Simulation summary

compound  symmetry  system  functional  conduction-electron plasma energy [eV]  measured
WAlB  Cmcm  -  r2SCAN, from the optical spectrum  3.51  -
tetragonal Au6CaP2  I4/mmm, #139  -  r2SCAN+rVV10, from the optical spectrum  4.64  -
Li3Sn  P63/mmc  -  r2SCAN, from the optical spectrum  4.23  -
orthorhombic In4PtSr  Cmcm, #63  -  r2SCAN, from the optical spectrum  4.80  -
Sn5Sb4Te3  P3m1  wavelength: 633, thickness: 10  r2SCAN, from the optical spectrum  4.26  -
tetragonal CdLiMg  I4mm, #107  -  r2SCAN, from the optical spectrum  7.09  -
RbNi3Se4  P6/mmm  -  r2SCAN, from the optical spectrum  1.35  -
BaTl2In2  I4/mmm  -  r2SCAN, from the optical spectrum  4.03  -
cubic Se2Ta  Fd-3m, #227  -  r2SCAN, from the optical spectrum  3.71  Se2Ta (P63/mmc): plasma energy 0.746 eV (along c, from the spectral weight below 2,000 cm⁻¹, by infrared reflectivity, on a single crystal)
hexagonal Ge3PdY2  P6/mmm, #191  -  r2SCAN, from the optical spectrum  3.29  -
rhombohedral BaCu2Li2Si2  R-3m, #166  wavelength: 633, thickness: 10  r2SCAN, from the optical spectrum  4.93  -
Tc5SiB2  I4/mcm  wavelength: 633, thickness: 10  PBEsol, from the optical spectrum  3.27  -
LiTiIn4  Pmmm  wavelength: 300, thickness: 10  r2SCAN, from the optical spectrum  3.28  -
orthorhombic BaMg2Pd  Cmcm, #63  -  r2SCAN, from the optical spectrum  3.83  -
tetragonal AuGa4Mg  I4/mcm, #140  wavelength: 633, thickness: 10  PBEsol, from the optical spectrum  5.31  -
Sc2Ir6P  Fm-3m  -  r2SCAN, from the optical spectrum  3.77  -
orthorhombic AlHTh  Cmcm, #63  wavelength: 633, thickness: 10  r2SCAN+rVV10, from the optical spectrum  2.95  -
cubic LiSb2  Fm-3m, #225  -  r2SCAN, from the optical spectrum  10.00  -
NiAs-type ScTe  P63/mmc  -  r2SCAN, from the optical spectrum  3.13  -
Ca2N  P-3m1  wavelength: 633, thickness: 200  PBEsol, from the optical spectrum  2.74  Ca2N (R-3m): plasma energy 2.78 eV (Drude-Lorentz fit to reflectivity)
InTaS2  P-6m2  wavelength: 633, thickness: 10  r2SCAN, from the optical spectrum  3.09  -
cubic Ni2ScZn  Fm-3m, #225  -  r2SCAN, from the optical spectrum  6.16  -
cubic AuBiLi  F-43m, #216  -  r2SCAN, from the optical spectrum  5.78  -
KOs2O6  P-1  -  r2SCAN, from the optical spectrum  1.88  -
cubic HgPbPd  F-43m, #216  -  r2SCAN, from the optical spectrum  6.99  -
tetragonal SiTeZr  P4/nmm, #129  wavelength: 633, thickness: 10  PBEsol, from the optical spectrum  2.14  -
SrPd2Al2  I4/mmm  wavelength: 633, thickness: 10  PBEsol, from the optical spectrum  5.75  -
cubic CaPt2Sc  Fm-3m, #225  wavelength: 633, thickness: 10  PBEsol, from the optical spectrum  6.62  -
cubic Be2PtRu  Fm-3m, #225  -  r2SCAN, from the optical spectrum  7.92  -
cubic GaGeNi  F-43m, #216  wavelength: 300, thickness: 10  PBEsol, from the optical spectrum  7.21  -
tetragonal HfNi4P2  P42/mnm, #136  wavelength: 633, thickness: 10  PBEsol, from the optical spectrum  3.36  -
ZrGeSb  P4/nmm  -  r2SCAN, from the optical spectrum  4.45  -